TaAsP (P2/c)
functional: DFT-PBEsol
calculated band-gap energy: 0.0 eV

Li3AuS2 (R32)
functional: DFT-r2SCAN
electron effective mass: 0.60 m0

Sr2AlNbO6 (Fm-3m), -3% biaxial strain in the (001) plane
functional: PET-OMat-S (machine-learned potential)
atomic volume: 12 Å^3/atom

ordered Nb2WSi1.5Ge0.5 (Cm)
functional: DFT-r2SCAN
E_form: -0.5 eV/atom

Co5NiO8 (R3m)
functional: PBE+U
E_form: -1.3 eV/atom

In3Ga3NP4As (P1), -0.75% biaxial strain in the (010) plane
functional: DFT-r2SCAN
atomic volume: 21 Å^3/atom

Fe3Co2Ga3 (R3m), at 3 GPa
functional: optPBE-vdW
electronic DOS in a window of about ±0.2 eV centered on the Fermi energy: 0.803 states/eV per atom
spin polarisation near the Fermi level: 3.59 %
maximum spin magnetic moment on a single atom: 2.519 Bohr magnetons

Co10CuPd (Cm)
functional: DFT-r2SCAN
electronic DOS in a window of about ±0.4 eV centered on the Fermi energy: 0.794 states/eV per atom
spin polarisation near the Fermi level: -68.79 %
maximum spin magnetic moment on a single atom: 1.892 Bohr magnetons

Hf6C (P-31m)
functional: DFT-PBEsol
remark: without LO-TO splitting
highest Γ-point phonon frequency: 572 cm^-1

Hf6CN2 (P-31m)
functional: r²SCAN-L
electronic DOS in a window of about ±0.2 eV centered on the Fermi energy: 0.806 states/eV per atom

oxygen (P42/mnm)
functional: SCAN+rVV10
calculated band-gap energy: 1.8 eV

stannite copper cadmium germanium selenide, -3% biaxial strain in the (100) plane
functional: r²SCAN0
calculated direct gap Eg,dir: 1.715 eV
expt.: unstrained Cu2CdGeSe4 (tetragonal stannite, I-42m): band gap 1.2 eV (single crystal, 300 K, optical absorption)

C6H18Cr2N12 (R-3)
functional: DFT (LDA)
remark: doubtful
electron effective mass: 5.80 m0

ScAg2GaS4 (C2), I-4 order
functional: DSH
calculated band-gap energy: 3.5 eV

zinc monoselenide (R3m), +1.5% biaxial strain in the (0001) plane, other dimensions held
functional: DFT-HSE06
average nearest-neighbour interatomic distance: 2.487 angstrom
minimum first-shell distance around Zn: 2.484 angstrom
longest Zn–X distance (X = first-shell neighbor): 2.496 angstrom

Ba2Nb5O9 (P4/mmm), +3% biaxial strain in the (001) plane
functional: DFT-r2SCAN
strain along the (001) plane normal: -1.858 %